Simulation summary

We ran r2SCAN+rVV10 on VO2(ClO2) (No. 4) and found that its atomic volume is 13.2 Å³/atom. We ran GGA-PBE on YCCl (C2/m) and found that its atomic volume is 22.1 Å³/atom. We ran DFT-LDA on Mg2Cu (No. 62) and found that its atomic volume is 16.6 Å³/atom. As measured, Mg2Cu (Fddd) has a volume of 18.22 Å³/atom (diffraction). We ran r2SCAN+U on MnAs2O6 (No. 162) and found that its atomic volume is 10.5 Å³/atom. We ran r2SCAN meta-GGA on LaVCrB6 (Imm2) and found that its atomic volume is 9.9 Å³/atom. We ran r2SCAN+rVV10 on Li3AuS2 (No. 132) and found that its atomic volume is 17.2 Å³/atom. In the lab, Li3AuS2 (Ibam) shows a volume of 17.04 Å³/atom (153 K, diffraction). We ran r2SCAN meta-GGA on PbHfO3 (No. 108) and found that its atomic volume is 14.1 Å³/atom. As measured, PbHfO3 (Pbam) has a volume of 14.12 Å³/atom (diffraction). When AcB6 (No. 191) is calculated with r2SCAN meta-GGA, the atomic volume is 13.3 Å³/atom. When La3Lu (I4/mmm) is calculated with r2SCAN meta-GGA, the atomic volume is 35.0 Å³/atom. When LiPd2Sb (No. 225) is calculated with r2SCAN meta-GGA, the atomic volume is 15.8 Å³/atom. When K2Li3InO4 (P-1) is calculated with r2SCAN meta-GGA, the atomic volume is 13.3 Å³/atom. When Hf2PS2 (No. 164) is calculated with r2SCAN meta-GGA, the atomic volume is 21.4 Å³/atom. When CsLuCdTe3 (No. 63) is calculated with r2SCAN+rVV10, the atomic volume is 36.1 Å³/atom. Experimentally, CsLuCdTe3 (Cmcm) has a volume of 36.40 Å³/atom (293 K, diffraction). When NOClF2 (No. 11) is calculated with r2SCAN+D4, the atomic volume is 16.1 Å³/atom. When NbS (No. 166) is calculated with r2SCAN meta-GGA, the atomic volume is 15.8 Å³/atom. When NbS (P-6m2) is measured, the volume is 15.55 Å³/atom (diffraction). When Cs2NaSb (No. 194) is calculated with r2SCAN meta-GGA, the atomic volume is 46.0 Å³/atom.